Within r2SCAN+rVV10, the (001) surface of Ni2Cu (space group C2/c) (8.1 Å film) is found to have a WF of 5.0 eV. Within DFT-HSE06, the (110) surface of RuCoCuAl (space group F-43m) (4.1 Å film) (remark: doubtful: it includes the strain energy of another functional's geometry) is found to have a γ_surf of 1.5 J m⁻². F substituting for O (next to 2 Ir and 1 Ru) in RuIrO4 (space group Cmmm) (1 in 16) was studied in DFT-r2SCAN, where its unit-cell edge length a equals 6.394 Å, its b-axis lattice constant equals 6.337 Å, its lattice constant c equals 3.145 Å, its mean distance between the dopant and its 3 nearest neighbours equals 2.081 Å and its volumetric strain based on volume per atom equals 1.131 %. Within PBEsol+DMFT, the Co₃Ir₄Ru (110) surface (space group P4/mmm) (3.7 Å thick film) is found to have a maximum PM-phase persistent d-shell moment of 1.194 μB, a maximum instantaneous local moment of a d shell of 1.783 μB and a QP mass enhancement of 2.239. Within DFT-r2SCAN, P replacing N (P_N) in Zn₂Mo₃N (space group P4₁32) (on 1 of 4 sublattice sites) is found to have an energy of substitution of 1.4 eV. the Zr₂O (112̄0) surface (space group P3̄m1) (4.9 Å thick film) was studied in r2SCAN+rVV10, where its calculated band gap equals 0.0 eV. Within DFT-HSE06, ZrGeO₄ (space group I4₁/amd) is found to have a density of 5.388 g/cc, an average distance from each atom to its closest neighbor of 1.803 Å, a unit-cell edge length a of 6.700 Å and a lattice constant c of 6.257 Å. As measured, it has a = 6.694, c = 6.265 Å (powder, X-ray diffraction). Al₃GaBAs₅ (space group R3m) was studied in DFT-r2SCAN, where its calculated width of the largest electronic gap close to EF equals 0.458 eV and its calculated ε(lowest unoccupied) − ε(highest occupied) equals 0.458 eV. FeAl3Si2 (space group I4cm) was studied in DFT-PBEsol, where its density of electronic states g(E) within roughly 0.4 eV on either side of the Fermi level equals 0.246 states/eV per atom. Within r2SCAN+D3(BJ), MoW₂NbSe₈ (space group Cm) is found to have a unit-cell edge length a of 26.49 Å, a b-axis lattice constant of 3.342 Å and a lattice constant c of 5.786 Å. Ba substituting for Sr in SrAuAg (space group Pnma) (1 in 8) was studied in AM05 (remark: doubtful: it includes the strain energy of another functional's geometry), where its energy of substitution equals 0.1 eV. Bi replacing Se (Bi_Se) (site 3 of 7) in ordered ZrPtS₀.₅Se₃.₅ (space group P3m1) (on 1 of 21 sublattice sites) was studied in r2SCAN+D3(BJ), where its energy of substitution equals 2.9 eV. Se replacing Sb (Se_Sb) (site 6 of 8) in ordered In₀.₇₅Ga₀.₂₅Sb (space group Cm) (on 1 of 24 sublattice sites) was studied in DFT-r2SCAN (remark: doubtful), where its energy of substitution equals -0.5 eV. Within DFT-PBEsol, a neutral Ba vacancy in Ba2GeTe2F2 (space group P-4m2) (28-atom cell, from the pure elements) is found to have a formation enthalpy of 4.5 eV. the RuTi₃Zr₂N₆ (010) surface (space group C2/m) (9.2 Å thick film) was studied in DFT-r2SCAN, where its average distance from each atom to its closest neighbor equals 2.088 Å, its separation of the film's two opposite outermost atomic planes equals 7.618 Å and its separation of the closest pair of atoms equals 1.973 Å. Within DFT-HSE06, the Zr₅C₂N₃ (110) surface (space group I4/mmm) (4.6 Å thick film) is found to have a calculated band gap of 0.0 eV. Sn₂CdPbSeS₃ (space group Cm) was studied in PET-MAD-S 1.6 (machine-learned potential), where its polycrystalline shear modulus in the Voigt-Reuss-Hill approximation equals 20.72 GPa, its modulus of elasticity (Hill average) equals 53.57 GPa, its max. Γ phonon freq. (computed cell) equals 230.7 cm-1, its Voigt-Reuss-Hill Poisson ratio ν_VRH equals 0.293, its longitudinal wave speed cL in a polycrystal equals 3.412 km s⁻¹ and its polycrystalline transverse sound velocity equals 1.847 km s⁻¹. Within BEEF-vdW, a neutral vacancy on the Au sublattice (V_Au) in Cu₃Au (space group I4/mmm) (in the copper-rich limit, using a cell of 32 atoms) (remark: doubtful: it includes the strain energy of another functional's geometry) is found to have a formation enthalpy of 0.9 eV. Within DFT-HSE06, the Ni₃Ge (001) surface (space group Pmmn) (8.6 Å thick film) is found to have a calculated band gap of 0.0 eV. In₆AsSb₅ (space group Amm2) was studied in DFT-PBEsol, where its lowest q = 0 optical phonon frequency ν_opt (minus sign if imaginary) equals 17.57 cm-1. Cs2AgAuF6 (space group I4/mmm) was studied in DFT-r2SCAN, where its ΔEf equals -2.0 eV/atom. Within DFT-HSE06, ordered In₀.₄Al₀.₂Ga₀.₄As₀.₈Sb₀.₂ (space group Cm) is found to have a density of 5.180 g/cc, an average distance from each atom to its closest neighbor of 2.508 Å, a unit-cell edge length a of 21.83 Å, a b-axis lattice constant of 4.197 Å, a lattice constant c of 5.943 Å and an angle between the a and c axes of the conventional cell of 105.8 °. the PtZr₂Ge₂ (001) surface (space group C2/m) (17.4 Å thick film) was studied in SOGGA, where its density of electronic states g(E) within roughly 0.2 eV on either side of the Fermi level equals 0.670 states/eV per atom. the NiTaGe (100) surface (space group Pnma) (6.2 Å thick film) was studied in DFT-HSE06, where its WF equals 4.8 eV.